DFT results

With DFT-PBEsol, we obtain for BaMg2Bi2 in Fmmm a theoretical band gap of 0.00 eV.
Calculations on the (112̄0) facet of ordered Hg₀.₅Zn₀.₅O in R3̄m (9.6 Å thick) with SCAN+rVV10 yield a theoretical band gap of 1.32 eV.
With DFT-HSE06, we obtain for a slab cut parallel to the (110) plane of MgCo₃Al₂ (about 8 Å thick, with gallium in place of the outermost aluminum) a theoretical band gap of 0.00 eV.
With HSE12, we obtain for SrSc4Ni5 in P4/mmm a theoretical band gap of 0.00 eV.
Calculations on the (010) facet of Cd₂HgS₃ in Cmc2₁ (10.8 Å thick) with DFT-HSE06 yield a theoretical band gap of 2.07 eV.
With HISS, we obtain for the (112̄0) facet of HgZn₂Se₂Te in P3m1 (6.3 Å thick) a theoretical band gap of 2.45 eV.
Calculations on MgCd₃Zn₂Te₂S₄ in Cm with DFT-PBEsol yield a theoretical band gap of 0.67 eV.
With HISS, we obtain for Sr₄Ca₃Au₂ in C2/m a theoretical band gap of 0.00 eV.
Calculations on the (010) facet of SrRh₂Ga₂ in Fddd (10.5 Å thick) with DFT-HSE06 yield a theoretical band gap of 0.00 eV.
With OFR2, we obtain for TiCr2S6 in C2/m a theoretical band gap of 0.00 eV.
With DFT (LDA), we obtain for a two-dimensional crystal of NbNi₂Te₂Se in P2₁/m (2 ML) a theoretical band gap of 0.00 eV.
With HSE12s, we obtain for the (100) facet of V₇Sn in I4/mmm (10.6 Å thick) a theoretical band gap of 0.00 eV.
With DFT-PBEsol, we obtain for CoNi₁₁Zn₄C₂ in Fmmm a theoretical band gap of 0.00 eV.
With DFT-PBEsol, we obtain for the (110) surface of GaNbO4 in Pnc2 (8.5 Å film) a theoretical band gap of 3.03 eV.
Calculations on the (110) facet of Ca₂PtAs₂ in C2/m (7.9 Å thick) with DFT-HSE06 yield a theoretical band gap of 0.00 eV.
Calculations on the (001) surface of PdNi4Cu4 in I4/mmm (3.5 Å film) with HSEsol yield a theoretical band gap of 0.00 eV.
With GAM, we obtain for the (110) surface of TmVO4 in I41/amd (5.0 Å film) a theoretical band gap of 0.00 eV. As measured, bulk TmVO4 (I41/amd) has a band gap of 3.7 eV (optical measurement).
Calculations on TiVMo₂N₄ in P3m1 with EV93 yield a theoretical band gap of 0.00 eV.
Calculations on the (010) facet of InBiTe in Pnma (4.4 Å thick) with DFT-PBEsol yield a theoretical band gap of 0.00 eV.
With HISS, we obtain for ordered GaP₀.₅Sb₀.₅ in C2/m a theoretical band gap of 0.00 eV.
Calculations on the (101) facet of Ba₃In₂O₄S₂ in I4/mmm (4.2 Å thick) with DFT-HSE06 yield a theoretical band gap of 2.10 eV.
Calculations on the (110) facet of Sc₃Ni₂Ga in P4/mmm (4.5 Å thick) with DFT-HSE06 yield a theoretical band gap of 0.00 eV.
With DFT-HSE06, we obtain for CdGeBr₄ in C2/m a theoretical band gap of 3.32 eV.
With HSE12s, we obtain for the (101) facet of Au₂In in I4/mcm (11.4 Å thick) a theoretical band gap of 0.00 eV.
With DFT-HSE06, we obtain for AuZn₅ in P6̄2m a theoretical band gap of 0.00 eV.
Calculations on the (110) facet of MgLa₂O₄ in Cmce (10.0 Å thick) with v2-sregTM yield a theoretical band gap of 3.22 eV.
Calculations on the (001) facet of MoSi₂ in Pnma (8.4 Å thick) with DFT-HSE06 yield a theoretical band gap of 0.00 eV.
With DFT-HSE06, we obtain for the (10-10) surface of La3RhNi2Sn3 in P-62m (19.2 Å film) a theoretical band gap of 0.00 eV.
With DFT-HSE06, we obtain for Sc₂FeAl₄Ge₂ in I4/mmm a theoretical band gap of 0.00 eV.
Calculations on the (112̄0) facet of SrLaAsS in R3m (8.6 Å thick) with N12-SX yield a theoretical band gap of 1.59 eV.
With DFT (LDA), we obtain for Mg₂CdY₃Au₂Ag in Amm2 a theoretical band gap of 0.00 eV.
With HSEsol, we obtain for the (001) surface of Na2AgCl3 in Immm (11.7 Å film) a theoretical band gap of 3.93 eV.